MgSeTeZn (Cc)
functional: BEEF-vdW
average volume per atom: 28.9 Å^3/atom

InOSc<sub>3</sub> (Pm-3m)
functional: DFT-LDA
average volume per atom: 16.3 Å^3/atom

BaCu2S2 (P-3m1)
functional: mBEEF
average volume per atom: 20.3 Å^3/atom
experimental value: BaCu2S2 (Pnma): volume = 19.67 Å³/atom (diffraction)

BiKO<sub>2</sub> (C2/c), +2% isotropic strain within the (010) plane
functional: DFT-LDA
remark: doubtful: it relaxed to a cell whose proportions differ from the given one's by over 8%
average volume per atom: 17.6 Å^3/atom
experimental value: unstrained BiKO2 (C2/c): volume = 18.92 Å³/atom (diffraction)

In3Al2GaSb6 (P31m)
functional: DFT (PBEsol)
average volume per atom: 31.7 Å^3/atom

As<sub>4</sub>Se<sub>3</sub> (tetraarsenic triselenide) (R-3m)
functional: MACE-MPA-0+D3(BJ) (machine-learned potential)
average volume per atom: 22.3 Å^3/atom

PF<sub>3</sub> (phosphorus trifluoride) (Ama2)
functional: r2SCAN+D3(BJ)
average volume per atom: 17.3 Å^3/atom

CsH<sub>2</sub>NaPt (R3m)
functional: WC
average volume per atom: 26.6 Å^3/atom